Simulation summary

| formula | symmetry | case | functional | remark | result | lab value |
|---|---|---|---|---|---|---|
| C | Fd-3m | at 20 GPa | HSE06@PBE | - | calculated direct band gap 7.084 eV | C (diamond, Fd-3m) at ambient pressure: smallest direct gap 7.3 eV |
| cubic NbCoSn | F-43m | - | DFT (PBEsol) | - | E_form -0.39 eV/atom | - |
| A15 V3Pt | - | - | WC | - | density of electronic states g(E) within roughly 0.2 eV on either side of the Fermi level 1.424 states/eV per atom | - |
| delafossite CuInO2 | R-3m | at 6 GPa | DFT (PBEsol) | without LO-TO splitting | highest Γ-point phonon frequency 691 cm⁻¹ | CuInO2 (3-layer polytype, R-3m) at ambient pressure: highest zone-centre phonon 678 cm⁻¹ (powder, Raman) |
| B2 AuZn | Pm-3m | - | PET-OMat-S (machine-learned potential) | without LO-TO splitting | highest Γ-point phonon frequency 129 cm⁻¹ | - |
| MgZnSe2 | Cm | - | DFT (PBEsol) | - | me* 0.14 m₀ | - |
| cubic ZrPtGe | F-43m | -2% uniaxial strain along [110] | SevenNet-l3i5 (machine-learned potential) | - | average volume per atom 19.9 A^3/atom | unstrained ZrPtGe (Pnma): volume 16.91 Å³/atom (295 K, diffraction) |
| PdSe | P63/mmc | - | DFT (PBEsol) | doubtful: the k-mesh, or the interpolation on it, may be too coarse | basal-plane resistivity due to electron-phonon scattering at 300 K 47.07 μΩ·cm; ρph(300 K) along c 27.47 μΩ·cm; electron-phonon coupling parameter 0.932; electronic mean free path at T = 300 K 4.248 nm | - |
| Heusler LiRhGa2 | - | - | DFT (PBEsol) | - | density of electronic states g(E) within roughly 0.2 eV on either side of the Fermi level 0.376 states/eV per atom; mean Fermi velocity ⟨vF⟩ 8.330 10⁵ m/s; isotropic shear modulus μ (Hill approximation) 42.15 GPa; E_VRH 113.5 GPa; elastic stiffness c11 140.4 GPa; elastic stiffness c12 113.7 GPa | - |
| hexagonal W2CSi | P-6m2 | - | DFT (r2SCAN) | - | direction-averaged ρλ 15.68 10⁻¹⁶ Ω m²; ρλ perpendicular to the c-axis 20.51 10⁻¹⁶ Ω m²; ρ0λ along c 10.65 10⁻¹⁶ Ω m²; ν (Hill average) 0.245; polycrystalline longitudinal elastic wave velocity vl 6.342 km/s; S-wave velocity of the polycrystalline material 3.684 km/s | - |
| tetragonal InSn3 | I4/mmm | - | PET-OMat-S (machine-learned potential) | - | isotropic shear modulus μ (Hill approximation) 5.10 GPa; E_VRH 14.70 GPa; elastic stiffness c11 53.74 GPa; elastic stiffness c12 38.69 GPa; elastic stiffness c13 35.66 GPa; elastic stiffness c33 47.51 GPa | - |
| Cu3Au-type PdCu3 | - | - | DFT (PBEsol) | - | density of electronic states g(E) within roughly 0.2 eV on either side of the Fermi level 0.366 states/eV per atom; isotropic shear modulus μ (Hill approximation) 58.26 GPa; E_VRH 157.4 GPa; elastic stiffness c11 217.6 GPa; elastic stiffness c12 154.9 GPa; elastic stiffness c44 88.07 GPa | - |
| B2 LuAu | Pm-3m | +1.5% biaxial strain in the (001) plane | CHGNet 0.3.0 (machine-learned potential) | - | E_strained − E_unstrained 2.095 meV per atom; mean in-plane normal stress in the tension-positive convention 1.031 GPa | - |
| B2 PdCu | Pm-3m | +3% biaxial strain in the (110) plane | DFT (r2SCAN) | doubtful | density of electronic states g(E) within roughly 0.2 eV on either side of the Fermi level 0.561 states/eV per atom | - |
| HfTiN2 | R3m | - | DFT (PBEsol) | - | elastic stiffness c13 141.6 GPa; elastic stiffness c33 339.3 GPa; elastic stiffness c44 81.41 GPa; polarization-averaged intraband plasma energy 4.499 eV; free-carrier plasma energy in the ab plane 4.523 eV; Drude ħω_p (c-axis component) 4.452 eV | - |
| kotulskite (PdTe) | P63/mmc | at 1 GPa | DFT (PBEsol) | - | volume change -0.839 % | - |
| orthorhombic ordered Ge0.25Si0.75 | Fmm2 | -1% uniaxial strain along [100] | DFT (r2SCAN) | - | a 3.839 Å; unit cell dimension b 9.461 Å; unit-cell edge length c 9.568 Å; ρ 2.998 g cm⁻³; mean NN distance 2.355 Å; shortest Ge nearest-neighbour distance 2.372 Å | - |
| rhombohedral InBPSb | R3m | +3% biaxial strain in the (0001) plane, other dimensions held | HSE06@PBE | - | calculated band-gap energy 0.99 eV | - |
| CsCl-type CsBr | Pm-3m | - | PET-OMAD-S (machine-learned potential) | - | isotropic shear modulus μ (Hill approximation) 9.07 GPa; E_VRH 22.75 GPa; elastic stiffness c11 30.14 GPa; elastic stiffness c12 8.05 GPa; elastic stiffness c44 7.95 GPa; ν (Hill average) 0.254 | shear modulus 8.85 GPa (CsCl structure, polycrystal, 298 K, Voigt-Reuss-Hill average of single-crystal constants, from single-crystal elastic constants), Young's modulus 23 GPa (cubic, 293 K, polycrystalline average calculated from single-crystal elastic data), C11 30 GPa (300 K), C12 8.27 GPa (CsCl type, single crystal, 286 K, adiabatic), C44 9.99 GPa (single crystal, 4.2 K), Poisson's ratio 0.263 (CsCl type, single crystal, 286 K, Hill average of single-crystal constants, ultrasonic pulse) |
| rock-salt CaO | Fm-3m | -1.6% uniaxial strain along [111] | GW (G0W0@PBE) | - | calculated direct band gap 6.347 eV | unstrained CaO (NaCl structure, Fm-3m): smallest direct gap 6.88 eV (2 K, at X) |
| 2H-SnS2 | - | -2.25% uniaxial strain along [1-100] | PBE+D3(BJ) | - | bulk modulus 37 GPa | unstrained SnS2 (P-3m1): bulk modulus 27.9 GPa |
| tetragonal ZrO2 | P42/nmc | at 5 GPa | DFT (PBEsol) | - | average volume per atom 10.8 A^3/atom | ZrO2 (P42/nmc) at ambient pressure: volume 11.13 Å³/atom (diffraction) |
| cubic TiF2 | Fm-3m | - | DFT (PBEsol) | - | average volume per atom 11.0 A^3/atom | volume 11.42 Å³/atom (diffraction) |
| hexagonal VNbN2 | P-6m2 | on the lattice of HfNbN2 | DFT (LDA) | - | density of electronic states g(E) within roughly 0.2 eV on either side of the Fermi level 0.425 states/eV per atom; mean Fermi velocity ⟨vF⟩ 2.850 10⁵ m/s | - |